DFT results

formula  space group  system  theory  result  measured
MoPt2-type VPt$_{2}$  -  ε$_{biax}$ = +2.4% in the (100) plane  PET-OMat-S (machine-learned potential)  volume 15.2 Å³/atom  unstrained VPt2 (Immm): volume = 14.39 Å³/atom (diffraction)
FePt$_{2}$Ni  #65  ε$_{biax}$ = +2% in the (001) plane  CHGNet 0.3.0 (machine-learned potential)  volume 13.7 Å³/atom  -
Rb$_{2}$PbO$_{3}$  #36  ε$_{biax}$ = -3% in the (001) plane  mBJ  calculated minimum direct energy gap 2.646 eV  -
MnPtGa  #194  ε$_{biax}$ = -0.8% in the (0001) plane  DFT-PBE  magnetic moment per atom 1.09 μB per atom  unstrained MnPtGa (Ni2In type, P63/mmc): saturation moment per atom = 0.8767 μB (powder, 4 K, VSM magnetometry)
zinc-blende GaBi  -  -  DFT-PBE  Hill-averaged Poisson ratio 0.269; longitudinal acoustic velocity (polycrystalline average) 3.022 km/s; transverse sound velocity v$_{t}$ of the polycrystalline aggregate 1.699 km/s; Debye characteristic temperature from elastic data 174.7 K  -
SnGeO$_{4}$  #65  -  SCAN  volume 10.7 Å³/atom  -
cubic perovskite BaTiO$_{3}$  -  -  DFT (LDA)  calculated minimum direct energy gap 1.787 eV  band gap = 3.41 eV (thermal gap from high-temperature equilibrium conductivity (above 600 C), conductivity minimum vs PO2)
MgNiSe2  Cm  -  PET-OMat-S (machine-learned potential)  volume 22.4 Å³/atom  -
AlSb  F-43m  -2.4% uniaxial strain along [110], other dimensions held  DFT (r2SCAN)  calculated band-gap energy 1.31 eV  unstrained AlSb (zincblende, F-43m): band gap = 1.6 eV (0 K)
Ta$_{2}$O$_{5}$  #55  [010], [100] shear strain component = +3.38%  DFT-PBE  CBM effective mass 0.72 m₀  -
C-type Sc$_{2}$O$_{3}$  -  -  rigid-ion Morse (force field)  volume 12.0 Å³/atom  volume = 11.80 Å³/atom (diffraction)
TiSiO$_{4}$  #216  -  DFT-PBEsol  ε$_{s}$ 4.9  Ti0.5Si0.5O2 (alloy): static permittivity = 23 (sol-gel film calcined at 600 C, 0.5 kHz to 13 MHz, approximate)
Na$_{2}$CrNiO$_{4}$  #74  -  PBE+U  lattice constant a 6.067 Å; b-axis length 6.306 Å; c 8.742 Å  -
BaAl$_{2}$Si$_{2}$  #62  ε$_{biax}$ = -2.25% in the (001) plane  DFT-PBE  density of states within about 0.4 eV of the Fermi energy 0.142 states/eV per atom  -
Al$_{2}$Se$_{3}$  #167  constrained to the Al$_{2}$S$_{3}$ lattice  DFT-PBEsol  CBM effective mass 0.34 m₀  -
MoSTe  #160  (0001) plane strained biaxially by +3%, remaining dimensions unchanged  DFT (LDA)  wavenumber of the lowest-lying optical phonon at the Brillouin zone centre (negative if imaginary) 161.4 cm-1  -